DFT results

- LiF (Fm-3m, cubic): r²SCAN average volume per atom 7.9 Å^3/atom [experimental value: volume = 8.17 Å³/atom (diffraction)]
- NaCaPtAl (R3m, rhombohedral): r²SCAN average volume per atom 27.8 Å^3/atom
- MnRhAl2 (P4/mmm, tetragonal): r²SCAN formation enthalpy -0.68 eV atom⁻¹
- ZnAl (P4/nmm, tetragonal): r²SCAN magnetic moment 0.00 Bohr magnetons per atom
- NbS2ICl (P-1): r²SCAN+rVV10 static dielectric constant κ 6.7
- Na3Hg6Sn4F23 (P1), gap: G0W0, wavelength: 589, thickness: 500: r²SCAN computed E_P at the smallest direct gap 1.83 eV
- Ni3Tl2S2 (R-3m): r²SCAN average volume per atom 17.3 Å^3/atom
- Li2TlInO4 (I-4m2): HSE computed E_gap 1.54 eV